Calculated properties

[DFT-r2SCAN] Ti2TaCo3 [P4/mmm], (101) surface, 5.5 Å film: surface energy per unit area = 2.63 J m⁻²
[DFT-PBEsol] orthorhombic RbLiCl2 [No. 63], (100) surface plane, 10.2 Å thick film: conduction band minimum below the vacuum level = 1.59 eV
[HSE12s] MoRuAl [I4mm], (110) surface, 10.4 Å film: calculated bandgap = 0.00 eV
[DFT (LDA)] tetragonal ScNi4As2 [No. 136], yttrium incorporated on the scandium sublattice, substitution level 1/4 (remark: doubtful: it includes the strain energy of another functional's geometry): substitutional energy = -0.26 eV
[OFR2] rhombohedral Zr2S3 [No. 148], hafnium incorporated on the zirconium sublattice (site 2 of 3), substitution level 1/16: D(E) averaged from about 0.4 eV below to about 0.4 eV above EF = 0.443 states/eV per atom
[HISS] CaBi2S4, neutral vacancy on the bismuth sublattice in a sheet, 28-atom supercell (remark: doubtful): conduction band minimum below the vacuum level = 5.04 eV
[DFT-PBEsol] HfCoZn [P21/m]: calculated bandgap = 0.00 eV
[MS-B86bl] Ca3CrN3 [Cmcm], (001) surface, 12.5 Å film: valence band maximum below the vacuum level = 2.89 eV
[DFT-r2SCAN] Sr2MgIn2 [P4/mbm], Zn substituting for In, 1 in 12 (remark: doubtful): substitutional energy = 0.71 eV
[r2SCAN+D3(BJ)-ATM+SOC] SrCu2Si2 [I4/mmm], (100) surface, 4.1 Å film (remark: doubtful: it includes the strain energy of another functional's geometry): surface energy per unit area = 1.27 J m⁻²
[N12] SrBi2ZrO6 [R3], Sn substituting for Bi (site 2 of 2), 1 in 8: total spin moment per cell = 0.999 μB, maximum local spin moment = 0.276 μB
[DFT-HSE06] tetragonal Mg4LaIr2 [No. 136], (100) surface plane, 8.4 Å thick film: work function Φ = 3.62 eV
[DFT-r2SCAN] cubic antiperovskite Na3TeH: cell parameter a = 4.721 Å [measured: a = 4.763 Å (cubic antiperovskite, 300 K, synchrotron powder XRD)]
[optPBE-vdW] orthorhombic Zr2Ti3N5 [No. 71]: D(E) averaged from about 0.4 eV below to about 0.4 eV above EF = 0.442 states/eV per atom
[DFT-r2SCAN] ScBi2S4Cl [C2/m]: mean atomic volume = 24.0 Å^3/atom
[r2SCAN+SOC] tetragonal Zr4TiN5 [No. 87], (110) surface plane, 20.1 Å thick film: work function Φ = 2.25 eV